{"formula": "Y3N2", "sg": "R-3m", "xc": "r²SCAN, from the Fermi surface", "mean plasma frequency [eV]": 2.88}
{"formula": "HfMgSc2", "sg": "P4/mmm", "xc": "Eliashberg theory (on r²SCAN's linear response, with PBEsol's spin-orbit correction)", "Sommerfeld coefficient γ in r2SCAN, with any correction for spin-orbit coupling [mJ/(mol K²)]": 11.77, "superconducting temperature by anisotropic Eliashberg theory in r2SCAN, with any correction for spin-orbit coupling [K]": 1.2, "electron-phonon coupling λ": 0.45, "superconducting temperature by isotropic Eliashberg theory in r2SCAN, with any correction for spin-orbit coupling [K]": 0.6, "spread of the superconducting gap over the Fermi surface in r2SCAN, with any correction for spin-orbit coupling [%]": 147, "London penetration depth without defects in r2SCAN, with any correction for spin-orbit coupling [nm]": 84}
{"formula": "(1-12) CaEuNbO6Tb surface", "sg": "P-1", "xc": "r²SCAN", "surface energy [J/m²]": 1.20}
{"formula": "Ga2O6Sr3", "sg": "I4/mmm", "case": "temperature: 300, grain: 20", "xc": "r²SCAN", "lattice thermal conductivity in its best direction at 300 K by the Boltzmann equation in r2SCAN [W/(m K)]": 6.22, "mean lattice thermal conductivity with one isotope of each element at 300 K by the Boltzmann equation in r2SCAN [W/(m K)]": 5.67, "share of the heat-carrying phonons' scattering that is by four-phonon collisions at 300 K by the Boltzmann equation in r2SCAN [%]": 7.1, "free path beyond which half of the heat is carried at 300 K by the Boltzmann equation in r2SCAN [nm]": 16.8, "lattice thermal conductivity along a at 300 K by the Boltzmann equation in r2SCAN [W/(m K)]": 6.22, "lattice thermal conductivity along b at 300 K by the Boltzmann equation in r2SCAN [W/(m K)]": 6.22}
{"formula": "δ-HfN", "xc": "the Boltzmann equation for a metal (r²SCAN, scaled by Ziman's formula, with PBEsol's spin-orbit correction)", "phonon-limited resistivity at 77 K by Ziman's formula in r2SCAN, with any correction for spin-orbit coupling [μΩ cm]": 2.36}
{"formula": "AgDySe2", "sg": "I41md", "xc": "r²SCANh", "formation energy [eV per atom]": -1.46}
{"formula": "O7Sc5", "sg": "C2/m", "xc": "r²SCAN", "shear modulus [GPa]": 89, "Young's modulus [GPa]": 224}
{"formula": "YAu2Zn9", "sg": "I41/amd", "xc": "r²SCAN", "volume [Å³ per atom]": 16.0}
{"formula": "(131) InLiMg surface", "sg": "Cmcm", "xc": "r²SCAN", "surface energy [J/m²]": 0.53}
{"formula": "O3Pb2", "sg": "P21/c", "xc": "a fit to the RPA's screening (on r²SCAN's bands)", "inverse range of the screening [Å⁻¹]": 1.30}
{"formula": "TaNiGe", "sg": "Pnma", "case": "(112) surface, no spin", "xc": "r²SCAN", "work function [eV]": 4.76}
{"formula": "claudetite II (As2O3)", "sg": "P21/c", "xc": "r²SCAN+rVV10", "bulk modulus [GPa]": 21, "observed": "bulk modulus = 21 GPa (synchrotron powder diffraction in helium to 30 GPa)"}
{"formula": "NiO4Ta", "sg": "I41md", "case": "gap: HSE06, wavelength: 201, period: 104, width: 31, height: 156", "xc": "r²SCAN with the gap of HSE06, with independent particles", "film's refractive index n at 201 nm": 2.42, "film's extinction coefficient k at 201 nm": 1.40}
{"formula": "AlCuHg2S4", "sg": "I-4", "xc": "ensemble Monte Carlo (on r²SCAN's valleys corrected by HSE06)", "mean velocity of electrons over their first 50 nm at 100 kV/cm [10⁷ cm/s]": 2.70, "drift velocity of electrons at 100 kV/cm [10⁷ cm/s]": 1.16}
{"formula": "K2Ca2Si2O7", "sg": "P-31m", "xc": "HSE06", "lattice thermal conductivity along a at 300 K by the Boltzmann equation in HSE06 [W/(m K)]": 2.48, "lattice thermal conductivity along b at 300 K by the Boltzmann equation in HSE06 [W/(m K)]": 2.48, "lattice thermal conductivity along c at 300 K by the Boltzmann equation in HSE06 [W/(m K)]": 3.48, "free path beyond which half of the heat is carried at 300 K by the Boltzmann equation in HSE06 [nm]": 6.4, "mean lattice thermal conductivity with one isotope of each element at 300 K by the Boltzmann equation in HSE06 [W/(m K)]": 2.84, "share of the heat-carrying phonons' scattering that is by four-phonon collisions at 300 K by the Boltzmann equation in HSE06 [%]": 19.0}
{"formula": "ordered Mg0.4Cd0.6Se", "sg": "Cmc21", "xc": "r²SCAN+rVV10", "volume [Å³ per atom]": 27.4}
{"formula": "BeCa2Pd6", "sg": "Fm-3m", "xc": "anisotropic Eliashberg theory in r²SCAN", "superconducting temperature by anisotropic Eliashberg theory in r2SCAN, with any correction for spin-orbit coupling [K]": 0.0}
{"formula": "As2Gd3Te", "sg": "C2/m", "case": "temperature: 300, mass of: As, mass: 127.6", "xc": "Boltzmann equation in r²SCAN, with As's mass set to 127.6", "mean width of the phonons, as a share of their frequency, at 300 K by the Boltzmann equation in r2SCAN, with one element's mass changed [%]": 0.43, "share of the lattice thermal conductivity that is tunnelling between modes at 300 K by the Boltzmann equation in r2SCAN, with one element's mass changed [%]": 1.85, "share of the heat-carrying phonons' scattering that is by four-phonon collisions at 300 K by the Boltzmann equation in r2SCAN, with one element's mass changed [%]": 12.3, "free path beyond which half of the heat is carried at 300 K by the Boltzmann equation in r2SCAN, with one element's mass changed [nm]": 44.6}
{"formula": "BaCuF7Zn", "sg": "P21/c", "xc": "r²SCAN+U", "magnetic moment [μB per atom]": 0.00}
{"formula": "AuInLi2", "sg": "F-43m", "xc": "r²SCAN", "contrast of the reflectance between polarisations at 350 nm [points]": 0}
{"formula": "Bi2O6Ru", "sg": "P42/mnm", "xc": "r²SCAN", "magnetic moment [μB per atom]": 0.00}
{"formula": "alpha-Al2O3", "sg": "R-3c", "xc": "r²SCAN", "lattice thermal conductivity in its best direction at 300 K by the Boltzmann equation in r2SCAN [W/(m K)]": 38.19}
{"formula": "AlF5Rb2", "sg": "P4/mmm", "xc": "G0W0 with spin-orbit coupling", "calculated band gap [eV]": 11.04}
{"formula": "NaCl-type SnTe", "xc": "HSE06", "remark": "without spin-orbit coupling", "calculated band gap [eV]": 0.24, "observed": "band gap = 0.3 eV (rock-salt, 0 K, direct)"}